First-principles data

We ran r2SCAN meta-GGA on LaInS3 [Pnma, #62] and found that its volume per atom is 22.2 Å³/atom.
We ran r2SCAN meta-GGA on W2Al [P42/mnm, #136] and found that its volume per atom is 15.2 Å³/atom.
When ordered Ba0.2Sr0.8O [C2/m, #12] is calculated with r2SCAN meta-GGA, the volume per atom is 18.0 Å³/atom.
When Pr2Sn2O7 [Fd-3m, #227] is calculated with HSE06 hybrid DFT, the volume per atom is 13.7 Å³/atom.
When ordered Mg0.9375Zn0.0625S [Im-3m, #229] is calculated with r2SCANh, the volume per atom is 17.4 Å³/atom.
We ran r2SCAN meta-GGA on BaSc17B36 [R-3m, #166] (no spin) and found that its volume per atom is 10.4 Å³/atom.
We ran r2SCAN+U on NaNiIO6 [P312, #149] and found that its volume per atom is 12.2 Å³/atom.
We ran r2SCAN meta-GGA on NiPdSn2 [P21/m, #11] and found that its volume per atom is 18.2 Å³/atom.
Experimentally, Na2Zn2O3 (P21/c) has a volume of 12.91 Å³/atom (diffraction). When Na2Zn2O3 [P43212, #96] is calculated with r2SCAN meta-GGA, the volume per atom is 12.7 Å³/atom.
We ran r2SCAN+rVV10 on In2GeTe [R-3m] and found that its volume per atom is 29.6 Å³/atom.
When HfTa2C3 [P-3m1, #164] is calculated with DFT (PBEsol), the volume per atom is 11.3 Å³/atom.
When Y7IrV8O32 [I-4, #82] is calculated with r2SCANh, the volume per atom is 11.6 Å³/atom.
When Mo4Cr3 [I4/mmm, #139] (no spin) is calculated with r2SCAN meta-GGA, the volume per atom is 13.9 Å³/atom.
When ZnTe (F-43m) is measured, the volume is 28.22 Å³/atom (diffraction). We ran r2SCAN+rVV10 on ZnTe [P63mc, #186] and found that its volume per atom is 28.1 Å³/atom.
When Ag2Se (P212121) is measured, the volume is 19.80 Å³/atom (diffraction). We ran r2SCAN+rVV10 on Ag2Se [Pnma, #62] and found that its volume per atom is 20.0 Å³/atom.
When Ca3Sb2O [Cmcm, #63] is calculated with r2SCAN+rVV10, the volume per atom is 25.0 Å³/atom.
We ran r2SCAN meta-GGA on MgMo3S4 [P-1, #2] and found that its volume per atom is 17.7 Å³/atom.
We ran r2SCAN meta-GGA on Nb3N2 [C2/m, #12] and found that its volume per atom is 12.4 Å³/atom.
When Ta2Rh5Ge [Pbam, #55] is calculated with r2SCAN meta-GGA, the volume per atom is 14.6 Å³/atom.
When RuSn [Pm-3m, #221] is calculated with r2SCAN meta-GGA, the volume per atom is 16.5 Å³/atom.
When Hf3Zr6N [Cmc21, #36] is calculated with r2SCAN meta-GGA, the volume per atom is 21.2 Å³/atom.
When Cu2HgGeSeS3 [Cm, #8] is calculated with r2SCAN meta-GGA, the volume per atom is 20.7 Å³/atom.
We ran r2SCAN+rVV10 on Ca2Cd2Te3Se [C2, #5] and found that its volume per atom is 36.9 Å³/atom.
When Cu2ZnSiSe2S2 [C2, #5] is calculated with r2SCAN meta-GGA, the volume per atom is 19.5 Å³/atom.
We ran HSE06 hybrid DFT on LuAg16Ga7B8Se32 [I-4, #82] and found that its volume per atom is 22.4 Å³/atom.
We ran HSEsol on MgP2 [Pna21, #33] and found that its volume per atom is 22.7 Å³/atom.
When Sr2Zr7O16 [R-3, #148] is calculated with r2SCAN0, the volume per atom is 12.6 Å³/atom.
When Bi8ZrAs7S24 [P1, #1] is calculated with r2SCAN+rVV10, the volume per atom is 24.1 Å³/atom.
We ran r2SCAN meta-GGA on Bi3FeNb12O36 [P1] and found that its volume per atom is 12.9 Å³/atom.
When CuAlOTe [P4/nmm, #129] is calculated with r2SCAN meta-GGA, the volume per atom is 15.8 Å³/atom.
When tetragonal Mn3Ge is calculated with r2SCAN meta-GGA, the volume per atom is 13.8 Å³/atom.
We ran r2SCAN+rVV10 on Bi4As2Se3 [P-3m1, #164] and found that its volume per atom is 28.1 Å³/atom.